DFT results

crystal & symmetry & case & theory & remark & result & expt. \\
\hline
Hg$_2$Mg$_3$Te$_5$ & I$\bar{4}$m2, #119 & - & HSE06 & doubtful: it includes the strain energy of another functional's geometry & enthalpy of formation -0.73 eV per atom & - \\
C$_4$H$_4$GaI$_3$N$_2$ & P$\bar{1}$, #2 & at 6 gigapascals & rVV10 & without LO-TO splitting & highest optical phonon frequency at Γ 3146 cm^-1 & - \\
AlIn$_2$P$_2$As & P3m1, #156 & +0.8% (0001) biaxial strain & r²SCAN & - & atomic volume 25.0 Å^3/atom & - \\
C$_4$H$_5$BrClN$_3$ & P$\bar{1}$, #2 & - & HISS & - & calculated minimum direct energy gap 3.944 eV & - \\
WC-type NbN & P-6m2 & +3% shear strain between [0001] and [11-20] & r²SCAN & - & D(E) averaged from about 0.2 eV below to about 0.2 eV above E$_F$ 0.092 states/eV per atom; E$_{strained}$ − E$_{unstrained}$ 6.948 meV atom⁻¹; shear stress component 6.790 GPa & - \\
Co3GeO4 & I-42m & - & HSE06 & - & calculated electronic band gap 0.00 eV & - \\
BiHf$_2$Sb$_3$ & Fmm2, #42 & - & MS1 & doubtful: it includes the strain energy of another functional's geometry & enthalpy of formation -0.38 eV per atom & - \\
Zn$_4$HgCd$_3$Se$_8$ & R3m, #160 & at 3 gigapascals & r²SCAN & - & relative change in volume ΔV/V$_0$ -4.660 % & - \\
Al$_2$Cu$_3$Ti & P6$_3$/mmc, #194 & - & GAM & - & atomic volume 14.0 Å^3/atom & - \\
rhombohedral LaOF & - & - & GW (G0W0 from PBE) & - & calculated electronic band gap 6.95 eV & - \\
TiSiO4 & F-43m & - & HSE06 & - & calculated minimum direct energy gap 6.200 eV & - \\
Sn$_2$NiPdLa$_2$ & P$\bar{6}$m2, #187 & - & PET-OMat-S (machine-learned potential) & doubtful: it relaxed to a cell whose proportions differ from the given one's by over 8% & atomic volume 25.0 Å^3/atom & - \\
PuSb & P6$_3$/mmc, #194 & - & TM & - & D(E) averaged from about 0.2 eV below to about 0.2 eV above E$_F$ 2.017 states/eV per atom; average Fermi velocity 0.491 10⁵ m/s; spin polarization near the Fermi level 96.93 %; highest spin moment of any atom 4.998 μ_B; total energy with respect to the Pm$\bar{3}$m structure 128.4 meV atom⁻¹ & PuSb (Fm-3m): ordered moment = 0.75 μB (for Pu, at a low temperature, by neutron diffraction, on a single crystal) \\
Sn$_2$Pb$_4$Se$_5$Te & P3m1, #156 & strained +2.4% in shear between [1$\bar{1}$00] and [11$\bar{2}$0] & PBEsol & - & nearest-neighbor distance averaged over all atoms 3.005 Å; minimum first-shell distance around Sn 2.957 Å; distance from Sn to its farthest first-shell neighbor 3.052 Å & - \\
Cu$_9$ScY$_2$ & R$\bar{3}$m, #166 & - & SevenNet-0 (machine-learned potential) & - & atomic volume 15.5 Å^3/atom & - \\
InPt$_7$ & Fm$\bar{3}$m, #225 & at the lattice parameters of Hg$_7$In & rVV10 & - & D(E) averaged from about 0.2 eV below to about 0.2 eV above E$_F$ 2.537 states/eV per atom & - \\